BiSbSe2Te, sheet, two layers, parallel, Se over Se by DFT (LDA) => binding energy of the two layers 0.118 J/m²
yttrium scandate (P3m1, #156), 1:1 superlattice by DFT-PBE => mean electron effective mass 0.98 m_e
CoIr (R-3m, #166), 2:2 superlattice by DFT-PBE => density 16.05 g/cm³, mean distance to the nearest neighbour 2.536 Å, lattice constant a 2.669 Å, lattice constant c 25.26 Å, mean distance from Ir to its 12 nearest neighbours 2.677 Å, mean distance from Co to its 12 nearest neighbours 2.603 Å
Co₂FeMnNi₂Pt₂ (Pmmm, #47), 2:2 superlattice by BLYP => density of states within about 0.4 eV of the Fermi level 0.983 states/eV per atom, spin polarisation near the Fermi level -40.19 %, largest spin moment on one atom 3.391 μB
CeCu₂P₄YZn₂ (Pc, #7), 2:2 superlattice by PET-OMat-S (machine-learned potential) => formation energy -0.77 eV/atom
gallium(II) selenide, two-dimensional structure, double layer, interlayer rotation 180°, Se at the Ga top site by PBEsol+D3(BJ) => ionization energy 5.43 eV
Ir2Pd3 (Immm) by MACE-MPA-0 (machine-learned potential) => formation energy 0.15 eV/atom
HfN₂W (P-6m2, #187) by PET-MAD-S 1.6 (machine-learned potential) => elastic constant C44 176.3 GPa, highest zone-centre vibration of the computed cell 647.6 cm⁻¹, Poisson's ratio (Hill average) 0.250, longitudinal speed of sound in a polycrystal 5.801 km/s, transverse speed of sound in a polycrystal 3.351 km/s, elastic Debye temperature 504.0 K
AlGaN₄Y₂ (P3m1, #156), 2:2 superlattice by DFT-PBEsol => volume 14.4 Å³/atom
1T-SSeSn by r²SCAN+D3(BJ) => theoretical band gap 1.05 eV; vs experimental value: SSeSn (alloy, P-3m1): band gap = 1.59 eV (nanostructure, diffuse reflectance)
Sb₂Se₂Te, two-dimensional structure, double layer, interlayer rotation 180°, Se at the Sb top site by DFT-HSE06 => theoretical band gap 0.57 eV
MgZnSn2Se4 (Pm), 2 + 2 superlattice by DFT-PBE => mean electron effective mass 0.29 m_e
CNNbTa (P3m1, #156), 3:3 superlattice by PET-MAD-S 1.6 (machine-learned potential) => formation energy -0.87 eV/atom
CHfOTi (R3m, #160) by LAK (remark: doubtful: it includes the strain energy of another functional's geometry) => formation energy -1.88 eV/atom
Hf2ZrCB2 (P3m1) by DFT-PBEsol => density of states within about 0.4 eV of the Fermi level 0.410 states/eV per atom
Hg₂MgS₄Zn (P3m1, #156), 2:2 superlattice by DFT-PBEsol => formation energy -0.62 eV/atom
TaV (Cmmm), 3 + 3 superlattice by DFT-PBE => volume 16.0 Å³/atom
S₄SnZr (P2/m, #10) by HSE03 => theoretical band gap 0.33 eV
BaO₆RuSrTi (P4mm, #99), 1:1 superlattice by DFT-PBE => formation energy -2.46 eV/atom
GeMg₂O₆Sn (Cm, #8), 1:1 superlattice by SevenNet-l3i5 (machine-learned potential) => volume 12.2 Å³/atom
InN₂P, two-dimensional structure, parallel-stacked bilayer, N on top of In by DFT (LDA) => density of states within about 0.2 eV of the Fermi level 0.230 states/eV per atom, binding energy of the two layers 0.154 J/m²
cadmium(II) chloride, two-dimensional structure by PBEsol+D3 => electron affinity 4.15 eV
PdPtSi₂ (Pmc2₁, #26) by DFT-PBEsol (remark: doubtful: it includes the strain energy of another functional's geometry) => formation energy -0.67 eV/atom
HfS₂Se₂Zr (P3m1, #156), 2:2 superlattice by DFT-PBE => theoretical band gap 0.42 eV